Simulation summary

monoclinic Ag3SnF7 (Cm, #8) | DFT-PBEsol (remark: doubtful) | unit-cell edge length b: 7.610 Å
orthorhombic Au4AgSn3 (Pmm2, #25) | DFT-r2SCAN (remark: doubtful: two programs disagree under PBEsol) | unit-cell edge length b: 5.656 Å | c: 7.276 Å
HgN2 (C2/m) | DFT-r2SCAN (remark: doubtful) | unit-cell edge length b: 5.854 Å | c: 7.589 Å
monoclinic PbCu2SiSe2Te2 (C2, #5) | DFT-HSE06 (remark: doubtful: two programs disagree under PBEsol) | unit-cell edge length b: 8.937 Å
orthorhombic germanium disulphide (Fdd2, #43) | DFT-r2SCAN | unit-cell edge length b: 22.71 Å | ρ: 2.705 g/cm3 | nearest-neighbor distance averaged over all atoms: 2.226 Å | average nearest-neighbor distance around Ge (CN = 4): 2.228 Å [measured: a = 11.66, b = 22.34, c = 6.86 Å (diffraction, on the paper's own axes), density = 2.94 g/cm³ (orthorhombic, single crystal)]
monoclinic NaTlFe2O4 (C2, #5) | DFT-PBEsol (remark: doubtful) | unit-cell edge length b: 8.993 Å
AuNCO (Cmcm) | DFT-r2SCAN (remark: doubtful: two programs disagree under PBEsol) | unit-cell edge length b: 13.86 Å
SeO2 (P212121) | DFT-r2SCAN (remark: doubtful: two programs disagree under PBEsol) | unit-cell edge length b: 5.142 Å | average distance from the Se site to its 4 nearest neighbors: 1.979 Å